Calculated properties

formula & symmetry & system & method & remark & result & measured \\
\hline
InPtMg2(11-20) & P63/mmc, hexagonal & - & r2SCAN meta-GGA & - & surface energy 1.07 J/m² & - \\
La5NSe4 & P-1, triclinic & - & r2SCAN meta-GGA & - & bulk modulus 75 GPa & - \\
Zn2ThBaSi2 & P-3m1, trigonal & - & r2SCAN meta-GGA & - & energy of formation -0.56 eV per atom & - \\
Rh2Ni4Ac3B6C3(112) & I4/mmm, tetragonal & no spin & DFT (PBEsol) & - & surface energy 1.51 J/m² & - \\
CdLi2SiSe4(010) & Pmn21, orthorhombic & against: water & r²SCAN+rVV10 & - & semilocal ionisation energy 5.95 eV; semilocal electron affinity 3.33 eV & - \\
TaHfSi2 & P21/m, monoclinic & - & r2SCAN meta-GGA & - & density 10.81 g/cm³; energy above competing phases 117 meV/atom; cohesive energy 6.55 eV/atom; states at Fermi level 0.38 per eV per atom & - \\
CuCoLaCaGe2N2(111) & Pmm2, orthorhombic & - & RPBE & - & adsorption energy of H by RPBE -0.61 eV & - \\
W4Na3O12 & Im-3, cubic & - & r2SCAN meta-GGA & - & volume 11.9 Å³ per atom & - \\
CuGeO3 & C2/m & - & r²SCAN+U+rVV10 & - & density 4.97 g/cm³; energy above competing phases 63 meV/atom & CuGeO3 (Pmma): density 5.1 g/cm³ (300 K) \\
Zr8C2N & C2/m & - & r2SCAN meta-GGA & - & net moment 0.00 μB per atom & - \\
SrLaPSe & P4/mmm & - & HSE06 hybrid DFT & - & net moment 0.00 μB per atom & - \\
Ga12Ba32O & P1, triclinic & - & r²SCAN+rVV10 & - & largest atomic moment 0.31 μB; magnetisation 0.01 T; size of the spin polarisation at Fermi level 68 %; lead of parallel spins over the best other order 14 meV per magnetic atom & - \\
TlPbY15Ni15O56 & C2 & - & r²SCAN+U & - & volume 10.9 Å³ per atom & - \\
calcite-type gallium borate & - & - & r2SCAN meta-GGA & - & volume 8.6 Å³ per atom & volume 8.53 Å³/atom (100 K, diffraction) \\
CdNaKTe2 & P3m1, trigonal & - & HSE06 hybrid DFT & - & calculated least direct gap 1.44 eV & - \\
ThP2O7 & P212121 & - & r2SCAN meta-GGA & - & electron self-trapping energy 1.22 eV; depth of the self-trapped electron's level 2.53 eV; depth of the level of an electron self-trapped on Th 2.53 eV & - \\
sodium orthovanadate(012) & P-1, triclinic & - & r2SCAN meta-GGA & - & surface energy 0.43 J/m² & - \\
ZnIn2SnP4 & I-42m & - & r²SCAN+rVV10, with faces that a learned potential relaxed and DFT didn't & - & formation energy of a 5 nm particle, from slabs that a learned potential relaxed and DFT didn't -0.118 eV per atom & - \\
Pr8RhV4O32As3 & I-42m, tetragonal & - & HSE06 hybrid DFT & 4f levels left out & calculated band gap 2.34 eV & - \\
ZrPtBa3Se2S4 & Cc, monoclinic & - & HSE06 hybrid DFT & - & calculated least direct gap 2.50 eV & - \\
AgSmTe2 & P3m1, trigonal & - & r²SCAN+rVV10 & - & energy of formation -1.06 eV per atom & - \\
LuZnBePO4F4 & I-4m2, tetragonal & - & r2SCAN meta-GGA & - & bulk modulus 131 GPa & - \\
TaTlF8 & C2/m, monoclinic & - & r²SCAN+rVV10 & - & density 5.07 g/cm³; energy above competing phases 56 meV/atom; cohesive energy 4.64 eV/atom & - \\
Al10MgNa2O16F2 & P3m1, trigonal & - & r2SCAN meta-GGA & - & volume 11.4 Å³ per atom & - \\